ilmenite-type MgGeO<sub>3</sub> (R-3, no. 148) / DFT-HSE06 / computed smallest direct gap: 6.056 eV [experimental value: MgGeO3 (Pbca): optical gap 5.68 eV (polycrystal, 295 K, diffuse reflectance)]
YScGa<sub>2</sub>N<sub>4</sub> (P4/mmm, no. 123) / PET-OMat-S (machine-learned potential) / bulk modulus K: 167 GPa
ZnYSn2 (P4/mmm) / rVV10 / mean atomic volume: 23.9 Å³ per atom
Ti<sub>2</sub>Pt<sub>2</sub>PbSi (R3m, no. 160) / DFT-PBEsol / c<sub>13</sub>: 105.4 GPa / c<sub>33</sub>: 235.5 GPa / c<sub>44</sub>: 56.19 GPa / VRH Poisson's ratio: 0.328 / polycrystalline P-wave velocity: 4.613 km/s / isotropic aggregate V<sub>S</sub>: 2.333 km/s